CaMoAs2 (space group P63/mmc) by r2SCAN -> density 5.87 g/cm³, cohesive energy 4.10 eV/atom
delafossite silver indium oxide by r²SCAN+rVV10 -> volume 15 Å³/atom; vs observed: volume = 14.63 Å³/atom (diffraction)
ClIZn (space group #144) by HSE06 -> calculated least direct gap 4.41 eV
Th2N2S (space group P-3m1) by HSE06 -> calculated least direct gap 2.59 eV, density 9.07 g/cm³, energy above competing phases -299 meV/atom; vs observed: density = 9.04 g/cm³ (Ce2O2S type, X-ray density, X-ray diffraction)
BaI3Tl (space group #63) by r²SCAN+rVV10 -> net magnetic moment 0.0 μB/atom
CaCuN (space group #62) by r2SCAN -> calculated band gap 0.0 eV
AlIr2Mg (space group #225) by r2SCAN -> density 12.98 g/cm³, energy above competing phases -13 meV/atom, states at Fermi level 0.23 per eV per atom
CsBr2Cl (space group Pmc21) by HSE06 -> calculated band gap 3.3 eV